First-principles data

Calculations on rhombohedral Pb₂SnCd₂S₅ (space group R3m) with PW91 yield a volume of 24.0 Å³/atom.
As measured, unstrained BaTiO3 (R3m) has a volume of 12.84 Å³/atom (diffraction). Calculations on BaTiO3 (space group C2221) (+0.5% uniaxial strain along [001]) with rigid-ion Morse (force field) (remark: doubtful) yield a volume of 13.3 Å³/atom.
As measured, TaB2 (P6/mmm) has a volume of 8.98 Å³/atom (diffraction). With SCAN, we obtain for AlB2-type TaB2 (space group P6/mmm) a volume of 9.0 Å³/atom.
Calculations on In5P2As3 (space group Imm2) (-1% biaxial strain in the (010) plane) with PET-MAD-S 1.6 (machine-learned potential) yield a volume of 26.9 Å³/atom.
Experiment gives Li2O (Fm-3m) a volume of 8.18 Å³/atom (diffraction). Calculations on Li2O (space group Pn-3m) with WC yield a volume of 12.1 Å³/atom.
With PET-OMat-S (machine-learned potential), we obtain for InAgBr2 (space group R3m) (at 4 GPa) a volume of 29.5 Å³/atom.
Calculations on monoclinic Ga₂AlBN₄ (space group Pm) with DFT-PBE yield a volume of 9.9 Å³/atom.
With DFT-PBEsol, we obtain for hexagonal ordered Sn₀.₅Ge₀.₅ (space group P6₃mc) a volume of 28.4 Å³/atom.
Calculations on tetragonal PbTi₂NbO₆ (space group P4/mmm) with MACE-MPA-0 (machine-learned potential) yield a volume of 12.0 Å³/atom.
With DFT-PBE, we obtain for hexagonal Ni₂HgSn (space group P6̄m2) a volume of 18.1 Å³/atom.
As measured, unstrained Ag2Se (P212121) has a volume of 19.86 Å³/atom (290 K, diffraction). With PET-OMat-S (machine-learned potential), we obtain for tetragonal silver selenide (Ag₂Se) (space group I4/mmm) (biaxial ε_∥ = +1%, (001) plane) a volume of 22.4 Å³/atom.
Calculations on tetragonal RuCu₂Al₆ (space group I4/mmm) (biaxial ε_∥ = -1.5%, (001) plane) with PET-OMAD-S (machine-learned potential) yield a volume of 15.8 Å³/atom.